DFT (r2SCAN) gives FeNi₄PdSb (P4/mmm) an average DOS within approximately ±0.4 eV of the Fermi level of 0.507 states/eV per atom and a largest single-site spin moment (m_max) of 3.351 Bohr magnetons.
DFT (r2SCAN) gives Ni (Fm-3m) (+1% biaxial strain in the (110) plane) an average DOS within approximately ±0.2 eV of the Fermi level of 1.424 states/eV per atom, a mean magnitude of the group velocity on the Fermi surface of 3.200 10⁵ m/s, a spin polarisation of the electronic states near the Fermi level of -80.59 % and a largest single-site spin moment (m_max) of 0.763 Bohr magnetons. When unstrained Ni (Fm-3m) is measured, the ordered moment is 0.6 μB (for Ni, reduced to saturation at 0 K).
vdW-DF2 predicts that Ti₃Mo₄ (I4/mmm) (5 GPa) has a calculated VBM–CBM gap of 0.00 eV.
DFT-PBEsol gives Mn₃Sn (P6₃/mmc) an average DOS within approximately ±0.2 eV of the Fermi level of 1.047 states/eV per atom, a spin polarisation of the electronic states near the Fermi level of 22.09 %, a largest single-site spin moment (m_max) of 1.652 Bohr magnetons, an E_MCA (positive: easy axis, negative: easy plane) of -0.079 meV per atom, a magnetocrystalline anisotropy energy density (positive for an easy axis) of -0.953 MJ/m³ and an orbital moment m_orb of the most strongly magnetic element of 0.020 Bohr magnetons. Experiment gives it an ordered moment of 3 μB (for Mn, by neutron diffraction).
vdW-DF3-opt2 gives gray As (R-3m) (+2% uniaxial strain along [1-100]) a lowest zone-center optical phonon frequency (negative if imaginary) of 157.0 cm^-1.
rSCAN predicts that MgRuIrSn (F-43m) has a volume per atom of 15.5 Å³ per atom.
HISS predicts that Cu₆AlGe (P4/mmm) has a lowest zone-center optical phonon frequency (negative if imaginary) of 117.2 cm^-1.
Vashishta (force field) predicts that SiC (P3m1) (uniaxial [1-100] strain of -2%) has a volume per atom of 10.2 Å³ per atom. In experiments on unstrained SiC (R3m), the volume is 10.34 Å³/atom (diffraction).
hybrid DFT (HSE06) gives W3Co3Pt2 (Pmm2) an average DOS within approximately ±0.2 eV of the Fermi level of 0.468 states/eV per atom, a spin polarisation of the electronic states near the Fermi level of -18.31 % and a largest single-site spin moment (m_max) of 2.242 Bohr magnetons.
DFT (r2SCAN) gives VPO₅ (P4/nmm) (initial structure: P4/nmm) an isotropic shear modulus μ (Hill approximation) of 45.09 GPa, a Young's modulus (Voigt–Reuss–Hill average) of 111.0 GPa, a C11 of 300.8 GPa, a C12 of 92.14 GPa and a C13 of 25.94 GPa.
hybrid DFT (HSE06) gives W₆Cu₇ (R-3m) (uniaxial [1-100] strain of +1%) an average DOS within approximately ±0.4 eV of the Fermi level of 0.475 states/eV per atom.
hybrid DFT (HSE06) predicts that Ba₂Tl₂O₅ (Ima2) has a calculated VBM–CBM gap of 0.00 eV.
DFT (r2SCAN) predicts that MgTi2TaO6 (R3) (+1.6% biaxial strain in the (0001) plane, other dimensions held) (remark: doubtful: the average over energy may be far from the value at the Fermi level itself, and can even change the other way) has an average DOS within approximately ±0.2 eV of the Fermi level of 0.451 states/eV per atom.
WC predicts that Sn4O5 (C2/m) (remark: doubtful: it includes the strain energy of another functional's geometry) has a formation energy from the elements of -1.31 eV/atom.
rigid-ion Morse (force field) gives SrCaMg₄O₆ (C2/m) (+1.5% equibiaxial strain in (001)) a volume per atom of 12.2 Å³ per atom.
PBEsol+DMFT predicts that Cd₄Co (Ibam) has a calculated VBM–CBM gap of 0.00 eV.
hybrid DFT (HSE06) predicts that Ag₂UF₈ (I4/mmm) has a volume per atom of 17.3 Å³ per atom.
PET-OMAD-S (machine-learned potential) gives Tl2PbBr4 (C2/m) (-2.4% uniaxial strain along [100]) an E(ε) − E(0) of 0.310 meV per atom and a uniaxial normal stress (compression negative) of -0.115 GPa.
hybrid DFT (HSE06) predicts that Cu2Zn2F7 (C2/m) (remark: doubtful: it includes the strain energy of another functional's geometry) has a formation energy from the elements of -1.97 eV/atom.
r2SCAN+rVV10 gives SnSiTe₃ (P-31m) (+1.5% biaxial strain parallel to (0001), zero out-of-plane strain) an average DOS within approximately ±0.2 eV of the Fermi level of 0.411 states/eV per atom, an E(ε) − E(0) of 3.644 meV per atom and an avg. in-plane stress (+ = tension) of 1.222 GPa.
PET-OMAD-S (machine-learned potential) predicts that CuHg2InSe4 (Cm) (remark: without LO-TO splitting) has a highest optical phonon frequency at Γ of 199 cm^-1.
PET-OMat-S (machine-learned potential) gives Sc₂MnRu₃ (P-3m1) a C44 of 71.65 GPa, a ν_VRH of 0.304, a longitudinal sound velocity vl (polycrystalline) of 5.553 km/s, a transverse acoustic velocity vT in polycrystalline form of 2.946 km/s and an elastic Debye temperature θD of 394.4 K.
DFT-PBEsol gives Hf₂SC MAX phase an average DOS within approximately ±0.2 eV of the Fermi level of 0.159 states/eV per atom.
DFT (r2SCAN) predicts that KHBr₂ (R-3m) has a C13 of 9.85 GPa, a C33 of 22.87 GPa, a C44 of 0.70 GPa, a ν_VRH of 0.445, a longitudinal sound velocity vl (polycrystalline) of 2.294 km/s and a transverse acoustic velocity vT in polycrystalline form of 0.725 km/s.